Q: What does PBE give for Hg6S3Te2Se in P31m (fixed Cd6S3Te2Se cell)?
A: The wavenumber of the lowest-lying optical phonon at the Brillouin zone centre (negative if imaginary) is 16.31 cm-1.

Task: estimate the MACE-MPA-0 (machine-learned potential) result for InAl2As2Sb in Imm2.
Answer: volume 27.2 Å3/atom

Task: estimate the PBEsol result for ordered Zr0.5Ti0.5TaSi2 in Pmmm (at p = 3 GPa).
Answer: electronic density of states near the Fermi level (within about 0.2 eV) 0.480 states/eV per atom

Task: estimate the PBE+D3(BJ) result for TiPtSe4 in P2/m.
Answer: volume 20.7 Å3/atom

Task: estimate the PBEsol result for ordered Cs0.5K1.5Se3 in Cm (fixed CsRb3Se6 cell).
Answer: computed bandgap energy 0.71 eV

Q: What does PBE+SOC give for ordered In0.5Ga0.5P0.5As0.5 in P3m1 (remark: doubtful: it includes the strain energy of another functional's geometry)?
A: The E_f is -0.26 eV per atom.

Q: What does r2SCAN give for PtNiGeSi in P2_1/m?
A: The volume is 14.3 Å3/atom.

Q: What does PBEsol give for MoCrC2 in P6_3/mmc (under biaxial strain of -3% in the (0001) plane)?
A: The a-axis lattice constant is 2.710 Å, the c-axis length is 11.04 Å, the D_calc is 8.136 g/cm3, the mean nearest-neighbour (NN) spacing is 2.048 Å, the minimum distance from Cr to its nearest neighbors is 2.009 Å and the longest Cr bond length in the first coordination shell is 2.009 Å.

Task: estimate the MACE-MPA-0 (machine-learned potential) result for HfFeCoNi in P4mm.
Answer: E_f -0.17 eV per atom

Q: What does PBE give for LuPdGe in P6_3mc?
A: The volume is 19.2 Å3/atom.

Q: What does PBEsol give for Zr6AlSiC4 in P-6m2?
A: The electronic density of states near the Fermi level (within about 0.4 eV) is 0.296 states/eV per atom.

Task: estimate the revPBE result for FePI in Pmn2_1 (+2% [010] uniaxial strain).
Answer: wavenumber of the lowest-lying optical phonon at the Brillouin zone centre (negative if imaginary) 91.93 cm-1

Task: estimate the AM05 result for GaY3N4 in P-43m.
Answer: volume 16.1 Å3/atom

Q: What does PBE give for β-NaFeO2-type ZnGeN2 (under biaxial strain of +2.4% in the (001) plane)?
A: The E_strained − E_unstrained is 14.38 meV atom⁻¹ and the average in-plane normal stress (+ tensile, − compressive) is 7.990 GPa.

Task: estimate the PBEsol result for ordered CrSe0.5Te0.5 in Amm2.
Answer: volume 19.3 Å3/atom

Task: estimate the PBEsol result for HgInAlTe4 in I-4 (+2.4% uniaxial strain along [110]).
Answer: c-axis length 12.06 Å, D_calc 6.115 g/cm3, mean nearest-neighbour (NN) spacing 2.691 Å, minimum distance from Te to its nearest neighbors 2.635 Å, longest Te bond length in the first coordination shell 2.845 Å and mean transverse strain ε_trans -0.572 %

Q: What does MACE-MPA-0 (machine-learned potential) give for LuSi2 in P6/mmm (+0.5% biaxial strain in the (0001) plane)?
A: The E_strained − E_unstrained is 0.524 meV atom⁻¹ and the average in-plane normal stress (+ tensile, − compressive) is 0.937 GPa.

Q: What does PBE give for AuLiGa2 in Fm-3m?
A: The E_f is -0.32 eV per atom.

Task: estimate the PBE+D3(BJ) result for Bi3InS3Se3 in R3m.
Answer: harmonic mean of the directional hole effective masses 0.584 m_e

Task: estimate the HSEsol result for a sheet of ScSbSe2Te (remark: doubtful).
Answer: ionization potential (IP) 5.05 eV

Task: estimate the MACE-MPA-0 (machine-learned potential) result for MgZn2Se3 in P3m1 (remark: without LO-TO splitting).
Answer: maximum zone-center phonon frequency (no LO-TO splitting) 305 cm-1

Task: estimate the r2SCAN result for FeCo2Mn in P4mm.
Answer: electronic density of states near the Fermi level (within about 0.2 eV) 0.647 states/eV per atom, average Fermi velocity 3.675 10⁵ m/s, degree of spin polarisation around E_F -47.55 % and largest atomic spin magnetic moment 3.287 μB

Q: What does PBEsol give for LaGaAs in I-4m2?
A: The volume is 23.0 Å3/atom.

Task: estimate the PBEsol result for YFe5 in P6/mmm (-2% biaxial strain in the (0001) plane).
Answer: volume 13.1 Å3/atom
When unstrained YFe5 (P6/mmm) is measured, the volume is 13.90 Å³/atom (diffraction).

Q: What does revPBE give for ZrTe in P-6m2 (+1.5% biaxial strain in (0001), no Poisson relaxation) (remark: doubtful)?
A: The electronic density of states near the Fermi level (within about 0.2 eV) is 0.180 states/eV per atom.

Q: What does GW (G0W0@PBE) give for SrLaInO4 in I4mm?
A: The computed lowest direct bandgap is 5.167 eV.

Q: What does r2SCAN give for In3GaN3As in P3m1 (under biaxial strain of +2% in the (11-20) plane)?
A: The wavenumber of the lowest-lying optical phonon at the Brillouin zone centre (negative if imaginary) is 39.65 cm-1.

Q: What does PBEsol give for PbAl2HfO6 in I-42m (at p = 20 GPa)?
A: The dilatation ΔV/V is -8.046 %.

Task: estimate the revPBE result for HfNb3N4 in C2/m (remark: doubtful: it includes the strain energy of another functional's geometry).
Answer: E_f -1.11 eV per atom

Q: What does LAK give for wurtzite BP in P6_3mc?
A: The wavenumber of the lowest-lying optical phonon at the Brillouin zone centre (negative if imaginary) is 232.5 cm-1.

Task: estimate the PBE result for Ti4WC5 in R-3m.
Answer: electronic density of states near the Fermi level (within about 0.2 eV) 0.240 states/eV per atom

Task: estimate the PBE result for MnFeNi2 in C2/m (+2% uniaxial deformation along [100], cell otherwise fixed) (remark: not the ground state).
Answer: mean nearest-neighbour (NN) spacing 2.501 Å, minimum distance from Mn to its nearest neighbors 2.503 Å and longest Mn bond length in the first coordination shell 2.567 Å